{"compound": "indium(II) sulfide", "system": "2D sheet", "method": "r2SCAN+D4", "calculated band gap [eV]": 2.30}
{"compound": "AlAsGa3P3", "space_group": "Cm, #8", "method": "PBE+D4", "calculated band gap [eV]": 1.43}
{"compound": "Cd2MgS2Se", "space_group": "Imm2, #44", "method": "GGA-PBE", "calculated band gap [eV]": 1.36}
{"compound": "niobium monophosphide", "space_group": "I4_1md, #109", "system": "2 GPa", "measured": "NbP (I41md) at ambient pressure: band gap 0 eV (a metal, no gap)", "method": "HSE06 hybrid DFT", "remark": "doubtful: the step to a band edge, which was taken from another method's bands, may not hold here", "calculated band gap [eV]": 0.00}